Calculated properties

DFT (PBEsol) predicts that Ca2 Ir1 O4 [P4/mmm, no. 123] has a mean atomic volume of 13.3 Å3/atom. Experimentally, Ca2 Ir1 O4 (P-62m) has a volume of 11.70 Å³/atom (diffraction).

HSE06+D3(BJ) predicts that SbO2IF8 [P21/c] (at 8 GPa) has a calculated band-gap energy of 4.97 eV.

r2SCAN meta-GGA predicts that Mn1 Pd3 Ti4 [P4/mmm, no. 123] has a K_0 of 172 GPa.

DFT (PBEsol) predicts that Cd2 S2 Se1 Te1 Zn2 [Aem2, no. 39] has a mean atomic volume of 24.7 Å3/atom.

r2SCAN meta-GGA gives Co1 Ni3 Si4 [R3, no. 146] (+2% biaxial strain in the (11-20) plane) a mean atomic volume of 11.1 Å3/atom.

r2SCAN meta-GGA gives Ag2 Cu3 Pd1 Sn6 [P3m1, no. 156] a lattice constant a of 4.187 angstrom, a lattice parameter c of 16.08 angstrom, a ρ_calc of 8.334 g/cc, a mean NN distance of 2.661 angstrom, a shortest Pd–neighbor distance in the first coordination shell of 2.628 angstrom and a maximum distance from Pd to its first-shell neighbors of 2.828 angstrom.

SevenNet-l3i5 (machine-learned potential) gives Ga1 La2 Te1 [R-3m, no. 166] (remark: doubtful: it relaxed to a cell whose proportions differ from the given one's by over 8%) a G_Hill of 19.70 GPa, an E_Hill of 51.56 GPa, an elastic tensor component C11 of 72.15 GPa, an elastic tensor component C12 of 27.02 GPa, an elastic tensor component C13 of 37.22 GPa and an elastic tensor component C33 of 56.83 GPa.

r2SCAN meta-GGA gives HfSe2 [Pca21] a formation energy per atom of -1.36 eV atom⁻¹.

r2SCAN+D3(BJ) gives I1 Mg1 Sb1 Se2 [C2/m, no. 12] (remark: doubtful: it includes the strain energy of another functional's geometry) a formation energy per atom of -0.90 eV atom⁻¹.

r2SCAN-L predicts that K2AcBiS4 [P2/m] (on the lattice of K2AcBiSe4) has a CBM effective mass of 0.40 m0.

DFT (PBEsol) predicts that Ag2 Cl6 La1 Na1 [R3, no. 146] (at 6 GPa) (remark: doubtful: it relaxed to a cell whose proportions differ from the given one's by over 8%) has a CBM effective mass of 0.48 m0.

GW (G0W0@HSE06) predicts that Ga2 P1 Sb1 [Pmc21, no. 26] has a calculated direct band gap of 1.110 eV.

r2SCAN meta-GGA gives Mo3 Ta3 W2 [Immm, no. 71] a maximum distance from W to its first-shell neighbors of 3.204 angstrom.

HSE06 hybrid DFT predicts that Ti2Pt2InSb [I-42d] (+2.4% biaxial strain in the (001) plane, other dimensions held) has a calculated direct band gap of 1.184 eV, a strain energy per atom of 21.58 meV atom⁻¹ and an average in-plane stress (tensile positive) of 7.245 GPa.

r2SCAN meta-GGA gives Mn1 Sc1 Si2 Ti1 [C2/m, no. 12] a ρ_calc of 4.439 g/cc, a mean NN distance of 2.429 angstrom, a lattice constant a of 9.590 angstrom, a unit-cell edge length b of 3.912 angstrom, a lattice parameter c of 9.298 angstrom and a conventional unit-cell parameter β of 119.0 deg.

r2SCAN+SOC gives Al3 Pt5 [Pbam, no. 55] a D(E) averaged from about 0.4 eV below to about 0.4 eV above E_F of 0.280 states/eV per atom.

GLLB-SC gives As3 B7 Sb4 [R3, no. 146] (-3.6% biaxial strain in the (0001) plane) a CBM effective mass of 0.34 m0.

PET-OMat-S (machine-learned potential) predicts that Ag2 Au8 Nb1 Ta1 [P4/mmm, no. 123] has a formation energy per atom of -0.09 eV atom⁻¹.

r2SCAN meta-GGA gives Be4 Cd1 S2 Se3 [I-4m2, no. 119] a lowest optical phonon frequency at Γ (imaginary shown as negative) of 50.19 1/cm.

PET-MAD-S 1.6 (machine-learned potential) gives Ca1 Cu4 Y1 [F-43m, no. 216] a K_0 of 78 GPa.

r2SCAN+SOC gives Pt3 Ta1 [Fm-3m, no. 225] a D(E) averaged from about 0.2 eV below to about 0.2 eV above E_F of 0.657 states/eV per atom and a mean magnitude of the group velocity on the Fermi surface of 4.550 10⁵ m/s.

r2SCAN meta-GGA gives Ni5 Ta1 [F-43m, no. 216] a formation energy per atom of -0.21 eV atom⁻¹.

PET-OMat-S (machine-learned potential) gives Au2 Si2 U1 [P4/nmm, no. 129] (remark: not the ground state) a mean atomic volume of 18.9 Å3/atom.

PET-OMat-S (machine-learned potential) gives Ag5 Ni2 Ru1 Ti2 [P4/mmm, no. 123] a formation energy per atom of 0.27 eV atom⁻¹.